According to DFT-HSE06, rock salt NaCl (Fm-3m) has a calculated band gap of 6.57 eV. Experimentally, it has a band gap of 8.9 eV.

According to DFT-r2SCAN, Cu3Au-type SnPt3 (biaxial ε_∥ = -1%, (001) plane) has a calculated band gap of 0.00 eV.

At the DFT-r2SCAN level, SrTe (Fm-3m) (in the unit cell of BaTe) shows a calculated band gap of 2.46 eV. In experiments on unstrained SrTe (Fm-3m), the smallest direct gap is 3.6 eV (optical spectroscopy).

At the PBE0@PBE level, Sr2Ge (Pnma) shows a calculated band gap of 1.40 eV.

According to DFT-PBEsol, ordered Hf0.75Ti0.25H2 (I4/mmm) has a calculated band gap of 0.00 eV.

At the DFT (LDA) level, MoW2N3 (P-6m2) shows a calculated band gap of 0.00 eV.

According to DFT-PBEsol, Ca3BN3 (P4/mmm) (biaxial ε_∥ = -3.6%, (001) plane) has a calculated band gap of 0.43 eV.

At the DFT-PBEsol level, TaTiSi2 (P4/mmm) (in the unit cell of TiTaAl2) shows a calculated band gap of 0.00 eV.

According to DFT-PBE, NaCl-type RbBr (at p = 1.5 GPa) has a calculated band gap of 4.44 eV. Experiment gives RbBr (rocksalt, Fm-3m) at ambient pressure a band gap of 7.4 eV.

According to DFT (LDA), antifluorite Li2S has a calculated band gap of 3.15 eV.

At the BLYP level, cubic FeVSb shows a calculated band gap of 0.36 eV.

At the GW (G₀W₀@PBE) level, diamond (C) (at p = 9 GPa) shows a calculated band gap of 5.61 eV. Measurements on C (diamond, Fd-3m) at ambient pressure find a band gap of 5.4 eV (298 K).

According to HSE06@PBE, Zn2CaP2 (P-3m1) has a calculated band gap of 1.59 eV.

According to GW (G₀W₀@PBE), T2-MgAl2C2 (P-3m1) (-3% uniaxial strain along [11-20]) has a calculated band gap of 2.38 eV.

According to PBE+D3(BJ), wurtzite BeTe has a calculated band gap of 2.95 eV. Experiment gives BeTe (zincblende, F-43m) a band gap of 2.7 eV.

According to DFT-HSE06, fluorite CaF2 has a calculated band gap of 9.48 eV. In experiments on it, the band gap is 12.1 eV.